First-principles data

monoclinic MgZnSn3O8 in Cm, Va(Sn)^{0} (site 2 of 2), cell size N_atoms = 26 by HSE06 (remark: doubtful) → calculated widest gap near the Fermi level 1.335 eV
tetragonal Nb6WPd in I4/mmm, Ti(Nb) (next to 12 Nb, 1 Pd and 1 W), on 1 of 24 sublattice sites by HSE06 → substitution energy 0.02 eV
HfZrGa2 in I41md, (110) surface, 4.1 Å film by TM (remark: doubtful: it includes the strain energy of another functional's geometry) → surface energy 2.08 J/m2
orthorhombic Cu3Si (tricopper silicide) in Pmmn, Cu(Si)^{0}, cell size N_atoms = 32 by PBEsol → density of states within about 0.4 eV of the Fermi level 0.282 states/eV per atom
rhombohedral CdZn3Se3Te in R3m by PET-OMAD-S (machine-learned potential) → energy of formation -0.56 eV/atom
As in P21/c by r²SCAN+D3(BJ) → shear modulus (Hill average) 18.27 GPa, Young's modulus (Hill average) 46.06 GPa, Poisson's ratio (Hill average) 0.261; vs expt.: As (R-3m): Young's modulus = 39 GPa
cubic RuCuAl2 in Fm-3m, (1 1 0) surface, d_slab = 4.2 Å by r²SCAN+SOC → density of states within about 0.2 eV of the Fermi level 0.481 states/eV per atom
monoclinic Fe7Ni3 in C2/m, (1 0 0) surface, d_slab = 18.8 Å by PBEsol → mean distance to the nearest neighbour 2.437 Å, distance between the film's outermost nuclei 17.58 Å, shortest distance between two atoms 2.409 Å
KCrSeTe in R3m by HSE06 → largest spin moment on one atom 3.344 μB
monoclinic Hf2Fe7 in C2/m, Va(Hf)^{0}, supercell of 36 atoms, under hafnium-rich conditions by MACE-MPA-0 (machine-learned potential) → defect formation energy 4.12 eV
tetragonal La2CoNiN in P4/mmm by r2SCAN → volume 19.0 Å³/atom
tetragonal LaPt2Zn2 in I4/mmm, (1 0 0) surface, d_slab = 6.0 Å by HISS (remark: doubtful) → density of states within about 0.2 eV of the Fermi level 0.242 states/eV per atom
tetragonal Rb2MnCl5Br in I4mm by SCAN+rVV10 → largest spin moment on one atom 2.998 μB
tetragonal Cs2TiClBr5 in I4mm, (1 0 0) surface, d_slab = 3.7 Å by HSE06 → mean distance to the nearest neighbour 2.714 Å, distance between the film's outermost nuclei 3.586 Å, shortest distance between two atoms 2.318 Å
BiSeBr (bismuth selenide bromide), two-dimensional crystal by HSE06 → lattice constant a 4.151 Å, height between the outermost atoms 3.412 Å
Ti2RhC in R-3m by SCAN+rVV10 → density of states within about 0.2 eV of the Fermi level 0.604 states/eV per atom, mean Fermi velocity 3.384 10⁵ m/s
In2TeS4 in I4/m, neutral Te vacancy, 28-atom cell by SCAN → calculated widest gap near the Fermi level 1.803 eV, calculated gap between filled and empty levels 0.000 eV
alpha-dilithium oxide, Ni(Li), on 1 of 32 sublattice sites by sX-LDA (remark: doubtful) → calculated widest gap near the Fermi level 2.516 eV; vs expt.: undoped Li2O (Fm-3m): optical gap = 6.6 eV (optical absorption)
monoclinic La4Bi2AsN2 in C2/m, (0 1 0) surface, d_slab = 8.3 Å by r²SCAN+SOC (remark: doubtful: it includes the strain energy of another functional's geometry) → surface energy 0.77 J/m2
monoclinic Sr3LaPt8 in Cm, C(i)^{0}, cell size N_atoms = 36 by BEEF-vdW → density of states within about 0.4 eV of the Fermi level 0.509 states/eV per atom
Ir16Al15Co in Fm-3m by HISS → density of states within about 0.4 eV of the Fermi level 0.085 states/eV per atom, spin polarisation near the Fermi level 13.62 %, largest spin moment on one atom 2.444 μB
orthorhombic Pb5S3SeTe in Imm2, (1 0 0) surface, d_slab = 8.5 Å by LDA (remark: doubtful: it includes the strain energy of another functional's geometry) → surface energy 0.38 J/m2
orthorhombic La5In3O in Fmmm, Zn(In) (9-fold site), on 1 of 12 sublattice sites by PBEsol (remark: doubtful: the average over energy may be far from the value at the Fermi level itself, and can even change the other way) → density of states within about 0.4 eV of the Fermi level 1.040 states/eV per atom
tetragonal FrLiPo in P4/nmm, (1 0 0) surface, d_slab = 10.3 Å by HSE12s+SOC → calculated smallest direct gap 1.261 eV